Calculated properties

formula  symmetry  case  theory  remark  result  experiment
cubic Ni3Hf  Pm-3m, cubic  element: Ni  r2SCAN, harmonic  -  lowest optical phonon at Γ (negative if imaginary) by r2SCAN 147 cm⁻¹; highest phonon at Γ without the LO shift by r2SCAN 243 cm⁻¹; lowest phonon among the waves that double the cell (negative if imaginary) by r2SCAN 77 cm⁻¹; most imaginary phonon (negative, or 0 if there is none) by r2SCAN 0 cm⁻¹; top of the phonon spectrum by r2SCAN 251 cm⁻¹; mean phonon frequency by r2SCAN 180 cm⁻¹  -
orthorhombic GeOF2  Pna21, orthorhombic  -  r2SCAN+rVV10, harmonic  relaxed again to a b axis 9% shorter than its try's  lowest optical phonon at Γ (negative if imaginary) by r2SCAN 25 cm⁻¹; highest phonon at Γ without the LO shift by r2SCAN 957 cm⁻¹; lowest phonon among the waves that double the cell (negative if imaginary) by r2SCAN 18 cm⁻¹; most imaginary phonon (negative, or 0 if there is none) by r2SCAN 0 cm⁻¹; top of the phonon spectrum by r2SCAN 986 cm⁻¹; mean phonon frequency by r2SCAN 357 cm⁻¹  -
Pt7Al3O6  P-3m1  -  r2SCAN, harmonic  -  lowest optical phonon at Γ (negative if imaginary) by r2SCAN 20 cm⁻¹; highest phonon at Γ without the LO shift by r2SCAN 808 cm⁻¹; lowest phonon among the waves that double the cell (negative if imaginary) by r2SCAN 11 cm⁻¹; most imaginary phonon (negative, or 0 if there is none) by r2SCAN 0 cm⁻¹; top of the phonon spectrum by r2SCAN 808 cm⁻¹; mean phonon frequency by r2SCAN 355 cm⁻¹  -
Tb2Ni6InAl9  P6/mmm  element: In  r2SCAN, harmonic  -  lowest optical phonon at Γ (negative if imaginary) by r2SCAN 74 cm⁻¹; highest phonon at Γ without the LO shift by r2SCAN 386 cm⁻¹; lowest phonon among the waves that double the cell (negative if imaginary) by r2SCAN 66 cm⁻¹; most imaginary phonon (negative, or 0 if there is none) by r2SCAN 0 cm⁻¹; top of the phonon spectrum by r2SCAN 404 cm⁻¹; mean phonon frequency by r2SCAN 223 cm⁻¹  -
orthorhombic MgTe2  Pnnm, orthorhombic  element: Te  r2SCAN+rVV10, harmonic  -  lowest optical phonon at Γ (negative if imaginary) by r2SCAN 38 cm⁻¹; highest phonon at Γ without the LO shift by r2SCAN 231 cm⁻¹; lowest phonon among the waves that double the cell (negative if imaginary) by r2SCAN 16 cm⁻¹; most imaginary phonon (negative, or 0 if there is none) by r2SCAN 0 cm⁻¹; top of the phonon spectrum by r2SCAN 264 cm⁻¹; mean phonon frequency by r2SCAN 133 cm⁻¹  -
orthorhombic Nb2CuO6  I222, orthorhombic  -  harmonic phonons (r2SCAN, with PBEsol+U's Born charges)  -  lowest optical phonon at Γ (negative if imaginary) by r2SCAN 52 cm⁻¹; highest phonon at Γ without the LO shift by r2SCAN 909 cm⁻¹; lowest phonon among the waves that double the cell (negative if imaginary) by r2SCAN 50 cm⁻¹; most imaginary phonon (negative, or 0 if there is none) by r2SCAN 0 cm⁻¹; top of the phonon spectrum by r2SCAN 920 cm⁻¹; mean phonon frequency by r2SCAN 366 cm⁻¹  -
hexagonal GaHgEr  P63mc, hexagonal  -  r2SCAN, harmonic  -  lowest optical phonon at Γ (negative if imaginary) by r2SCAN 73 cm⁻¹; highest phonon at Γ without the LO shift by r2SCAN 183 cm⁻¹; lowest phonon among the waves that double the cell (negative if imaginary) by r2SCAN 45 cm⁻¹; most imaginary phonon (negative, or 0 if there is none) by r2SCAN 0 cm⁻¹; top of the phonon spectrum by r2SCAN 191 cm⁻¹; mean phonon frequency by r2SCAN 111 cm⁻¹  -
hexagonal ThLa3Si8  P6/mmm, hexagonal  -  r2SCAN, harmonic  -  lowest optical phonon at Γ (negative if imaginary) by r2SCAN 83 cm⁻¹; highest phonon at Γ without the LO shift by r2SCAN 396 cm⁻¹; lowest phonon among the waves that double the cell (negative if imaginary) by r2SCAN 49 cm⁻¹; most imaginary phonon (negative, or 0 if there is none) by r2SCAN 0 cm⁻¹; top of the phonon spectrum by r2SCAN 403 cm⁻¹; mean phonon frequency by r2SCAN 195 cm⁻¹  -
trigonal TaTi2S6  P-31m, trigonal  at: M  r2SCAN+rVV10, harmonic  -  lowest optical phonon at Γ (negative if imaginary) by r2SCAN 86 cm⁻¹; highest phonon at Γ without the LO shift by r2SCAN 393 cm⁻¹; lowest phonon among the waves that double the cell (negative if imaginary) by r2SCAN 32 cm⁻¹; most imaginary phonon (negative, or 0 if there is none) by r2SCAN 0 cm⁻¹; top of the phonon spectrum by r2SCAN 410 cm⁻¹; mean phonon frequency by r2SCAN 236 cm⁻¹  -
orthorhombic Mo3Al2O12  -  -  r2SCAN, harmonic  -  lowest optical phonon at Γ (negative if imaginary) by r2SCAN 15 cm⁻¹; highest phonon at Γ without the LO shift by r2SCAN 1042 cm⁻¹; lowest phonon among the waves that double the cell (negative if imaginary) by r2SCAN 17 cm⁻¹; most imaginary phonon (negative, or 0 if there is none) by r2SCAN 0 cm⁻¹; top of the phonon spectrum by r2SCAN 1044 cm⁻¹; mean phonon frequency by r2SCAN 429 cm⁻¹  -
D022 Al3Hf  -  -  r2SCAN, harmonic  -  lowest optical phonon at Γ (negative if imaginary) by r2SCAN 135 cm⁻¹; highest phonon at Γ without the LO shift by r2SCAN 338 cm⁻¹; lowest phonon among the waves that double the cell (negative if imaginary) by r2SCAN 101 cm⁻¹; most imaginary phonon (negative, or 0 if there is none) by r2SCAN 0 cm⁻¹; top of the phonon spectrum by r2SCAN 352 cm⁻¹; mean phonon frequency by r2SCAN 227 cm⁻¹  -
orthorhombic CuMgVO5H  P212121, orthorhombic  element: Mg  harmonic phonons (r2SCAN, with PBEsol+U's Born charges)  -  lowest optical phonon at Γ (negative if imaginary) by r2SCAN 85 cm⁻¹; highest phonon at Γ without the LO shift by r2SCAN 3357 cm⁻¹; lowest phonon among the waves that double the cell (negative if imaginary) by r2SCAN 53 cm⁻¹; most imaginary phonon (negative, or 0 if there is none) by r2SCAN 0 cm⁻¹; top of the phonon spectrum by r2SCAN 3395 cm⁻¹; mean phonon frequency by r2SCAN 533 cm⁻¹  -
orthorhombic Pd3K2Te4  Fddd, orthorhombic  element: K  r2SCAN, harmonic  -  lowest optical phonon at Γ (negative if imaginary) by r2SCAN 17 cm⁻¹; highest phonon at Γ without the LO shift by r2SCAN 212 cm⁻¹; lowest phonon among the waves that double the cell (negative if imaginary) by r2SCAN 11 cm⁻¹; most imaginary phonon (negative, or 0 if there is none) by r2SCAN 0 cm⁻¹; top of the phonon spectrum by r2SCAN 212 cm⁻¹; mean phonon frequency by r2SCAN 106 cm⁻¹  -
tetragonal BaGeAs2  I-42d, tetragonal  -  r2SCAN+rVV10, harmonic  -  lowest optical phonon at Γ (negative if imaginary) by r2SCAN 62 cm⁻¹; highest phonon at Γ without the LO shift by r2SCAN 268 cm⁻¹; lowest phonon among the waves that double the cell (negative if imaginary) by r2SCAN 12 cm⁻¹; most imaginary phonon (negative, or 0 if there is none) by r2SCAN 0 cm⁻¹; top of the phonon spectrum by r2SCAN 284 cm⁻¹; mean phonon frequency by r2SCAN 136 cm⁻¹  -
trigonal MgSc4B4ON2  P-3m1, trigonal  -  r2SCAN, harmonic  -  lowest optical phonon at Γ (negative if imaginary) by r2SCAN 45 cm⁻¹; highest phonon at Γ without the LO shift by r2SCAN 801 cm⁻¹; lowest phonon among the waves that double the cell (negative if imaginary) by r2SCAN 20 cm⁻¹; most imaginary phonon (negative, or 0 if there is none) by r2SCAN 0 cm⁻¹; top of the phonon spectrum by r2SCAN 801 cm⁻¹; mean phonon frequency by r2SCAN 430 cm⁻¹  -
zinc-blende MgO  -  -  r2SCAN, harmonic  -  lowest optical phonon at Γ (negative if imaginary) by r2SCAN 509 cm⁻¹; highest phonon at Γ without the LO shift by r2SCAN 509 cm⁻¹; lowest phonon among the waves that double the cell (negative if imaginary) by r2SCAN 159 cm⁻¹; most imaginary phonon (negative, or 0 if there is none) by r2SCAN 0 cm⁻¹; top of the phonon spectrum by r2SCAN 714 cm⁻¹; mean phonon frequency by r2SCAN 407 cm⁻¹  MgO (rocksalt, Fm-3m): highest zone-centre phonon 401 cm⁻¹ (powder, IR absorption)
LiBO2  I-42d  -  r2SCAN, harmonic  -  lowest optical phonon at Γ (negative if imaginary) by r2SCAN 307 cm⁻¹; highest phonon at Γ without the LO shift by r2SCAN 969 cm⁻¹; lowest phonon among the waves that double the cell (negative if imaginary) by r2SCAN 158 cm⁻¹; most imaginary phonon (negative, or 0 if there is none) by r2SCAN 0 cm⁻¹; top of the phonon spectrum by r2SCAN 1211 cm⁻¹; mean phonon frequency by r2SCAN 613 cm⁻¹  -
MgSnF6  R-3  element: Sn  r2SCAN, harmonic  -  lowest optical phonon at Γ (negative if imaginary) by r2SCAN 111 cm⁻¹; highest phonon at Γ without the LO shift by r2SCAN 628 cm⁻¹; lowest phonon among the waves that double the cell (negative if imaginary) by r2SCAN 65 cm⁻¹; most imaginary phonon (negative, or 0 if there is none) by r2SCAN 0 cm⁻¹; top of the phonon spectrum by r2SCAN 667 cm⁻¹; mean phonon frequency by r2SCAN 304 cm⁻¹  -
Ni4SiB  P-6  -  r2SCAN, harmonic  -  lowest optical phonon at Γ (negative if imaginary) by r2SCAN 22 cm⁻¹; highest phonon at Γ without the LO shift by r2SCAN 668 cm⁻¹; lowest phonon among the waves that double the cell (negative if imaginary) by r2SCAN -67 cm⁻¹; most imaginary phonon (negative, or 0 if there is none) by r2SCAN -67 cm⁻¹; top of the phonon spectrum by r2SCAN 671 cm⁻¹  -
hexagonal Ni5O4S  P63/mmc, hexagonal  -  harmonic phonons (r2SCAN, with PBEsol+U's Born charges)  -  lowest optical phonon at Γ (negative if imaginary) by r2SCAN 50 cm⁻¹; highest phonon at Γ without the LO shift by r2SCAN 508 cm⁻¹; lowest phonon among the waves that double the cell (negative if imaginary) by r2SCAN 26 cm⁻¹; most imaginary phonon (negative, or 0 if there is none) by r2SCAN 0 cm⁻¹; top of the phonon spectrum by r2SCAN 526 cm⁻¹; mean phonon frequency by r2SCAN 281 cm⁻¹  -
BaSeO3  R3m  -  r2SCAN, harmonic  -  lowest optical phonon at Γ (negative if imaginary) by r2SCAN 101 cm⁻¹; highest phonon at Γ without the LO shift by r2SCAN 752 cm⁻¹; lowest phonon among the waves that double the cell (negative if imaginary) by r2SCAN -41 cm⁻¹; most imaginary phonon (negative, or 0 if there is none) by r2SCAN -41 cm⁻¹; top of the phonon spectrum by r2SCAN 787 cm⁻¹  -
NiGa12O19  R-3  -  harmonic phonons (r2SCAN, with PBEsol+U's Born charges)  -  lowest optical phonon at Γ (negative if imaginary) by r2SCAN 115 cm⁻¹; highest phonon at Γ without the LO shift by r2SCAN 767 cm⁻¹; lowest phonon among the waves that double the cell (negative if imaginary) by r2SCAN 77 cm⁻¹; most imaginary phonon (negative, or 0 if there is none) by r2SCAN 0 cm⁻¹; top of the phonon spectrum by r2SCAN 798 cm⁻¹; mean phonon frequency by r2SCAN 388 cm⁻¹  -
monoclinic ThPb5K3F17  Pm, monoclinic  element: F  r2SCAN, harmonic  -  lowest optical phonon at Γ (negative if imaginary) by r2SCAN 24 cm⁻¹; highest phonon at Γ without the LO shift by r2SCAN 448 cm⁻¹; lowest phonon among the waves that double the cell (negative if imaginary) by r2SCAN 22 cm⁻¹; most imaginary phonon (negative, or 0 if there is none) by r2SCAN 0 cm⁻¹; top of the phonon spectrum by r2SCAN 453 cm⁻¹; mean phonon frequency by r2SCAN 179 cm⁻¹  -
rock-salt BiSc  Fm-3m, cubic  -  r2SCAN, harmonic  -  lowest optical phonon at Γ (negative if imaginary) by r2SCAN 187 cm⁻¹; highest phonon at Γ without the LO shift by r2SCAN 187 cm⁻¹; lowest phonon among the waves that double the cell (negative if imaginary) by r2SCAN 53 cm⁻¹; most imaginary phonon (negative, or 0 if there is none) by r2SCAN 0 cm⁻¹; top of the phonon spectrum by r2SCAN 228 cm⁻¹; mean phonon frequency by r2SCAN 128 cm⁻¹  -
hexagonal SnCu3  P63/mmc, hexagonal  -  r2SCAN, harmonic  -  lowest optical phonon at Γ (negative if imaginary) by r2SCAN 87 cm⁻¹; highest phonon at Γ without the LO shift by r2SCAN 221 cm⁻¹; lowest phonon among the waves that double the cell (negative if imaginary) by r2SCAN 44 cm⁻¹; most imaginary phonon (negative, or 0 if there is none) by r2SCAN 0 cm⁻¹; top of the phonon spectrum by r2SCAN 221 cm⁻¹; mean phonon frequency by r2SCAN 133 cm⁻¹  -
tetragonal Cu3Ta  P4/nmm, tetragonal  -  r2SCAN, harmonic  -  lowest optical phonon at Γ (negative if imaginary) by r2SCAN 67 cm⁻¹; highest phonon at Γ without the LO shift by r2SCAN 247 cm⁻¹; lowest phonon among the waves that double the cell (negative if imaginary) by r2SCAN 32 cm⁻¹; most imaginary phonon (negative, or 0 if there is none) by r2SCAN 0 cm⁻¹; top of the phonon spectrum by r2SCAN 247 cm⁻¹; mean phonon frequency by r2SCAN 156 cm⁻¹  -
hexagonal OsB  -  -  r2SCAN, harmonic  -  lowest optical phonon at Γ (negative if imaginary) by r2SCAN 568 cm⁻¹; highest phonon at Γ without the LO shift by r2SCAN 585 cm⁻¹; lowest phonon among the waves that double the cell (negative if imaginary) by r2SCAN 130 cm⁻¹; most imaginary phonon (negative, or 0 if there is none) by r2SCAN 0 cm⁻¹; top of the phonon spectrum by r2SCAN 761 cm⁻¹; mean phonon frequency by r2SCAN 388 cm⁻¹  -
orthorhombic Ga2InAgAs2S2  Pmc21, orthorhombic  -  r2SCAN, harmonic  -  lowest optical phonon at Γ (negative if imaginary) by r2SCAN 30 cm⁻¹; highest phonon at Γ without the LO shift by r2SCAN 357 cm⁻¹; lowest phonon among the waves that double the cell (negative if imaginary) by r2SCAN 16 cm⁻¹; most imaginary phonon (negative, or 0 if there is none) by r2SCAN 0 cm⁻¹; top of the phonon spectrum by r2SCAN 361 cm⁻¹; mean phonon frequency by r2SCAN 176 cm⁻¹  -
Hf4NbN5  I4/m  -  r2SCAN, harmonic  -  lowest optical phonon at Γ (negative if imaginary) by r2SCAN 79 cm⁻¹; highest phonon at Γ without the LO shift by r2SCAN 568 cm⁻¹; lowest phonon among the waves that double the cell (negative if imaginary) by r2SCAN 68 cm⁻¹; most imaginary phonon (negative, or 0 if there is none) by r2SCAN -32 cm⁻¹; top of the phonon spectrum by r2SCAN 577 cm⁻¹  -
trigonal ScYCa4N4  P-3m1, trigonal  at: M  r2SCAN+rVV10, harmonic  -  lowest optical phonon at Γ (negative if imaginary) by r2SCAN 14 cm⁻¹; highest phonon at Γ without the LO shift by r2SCAN 572 cm⁻¹; lowest phonon among the waves that double the cell (negative if imaginary) by r2SCAN 9 cm⁻¹; most imaginary phonon (negative, or 0 if there is none) by r2SCAN 0 cm⁻¹; top of the phonon spectrum by r2SCAN 572 cm⁻¹; mean phonon frequency by r2SCAN 282 cm⁻¹  -
C40 TaSi2  P6222, hexagonal  -  r2SCAN, harmonic  -  lowest optical phonon at Γ (negative if imaginary) by r2SCAN 112 cm⁻¹; highest phonon at Γ without the LO shift by r2SCAN 412 cm⁻¹; lowest phonon among the waves that double the cell (negative if imaginary) by r2SCAN 83 cm⁻¹; most imaginary phonon (negative, or 0 if there is none) by r2SCAN 0 cm⁻¹; top of the phonon spectrum by r2SCAN 417 cm⁻¹; mean phonon frequency by r2SCAN 261 cm⁻¹  -
orthorhombic Ba2Rb2SbP  Cmm2, orthorhombic  element: Ba  r2SCAN+rVV10, harmonic  -  lowest optical phonon at Γ (negative if imaginary) by r2SCAN 22 cm⁻¹; highest phonon at Γ without the LO shift by r2SCAN 188 cm⁻¹; lowest phonon among the waves that double the cell (negative if imaginary) by r2SCAN 19 cm⁻¹; most imaginary phonon (negative, or 0 if there is none) by r2SCAN 0 cm⁻¹; top of the phonon spectrum by r2SCAN 202 cm⁻¹; mean phonon frequency by r2SCAN 85 cm⁻¹  -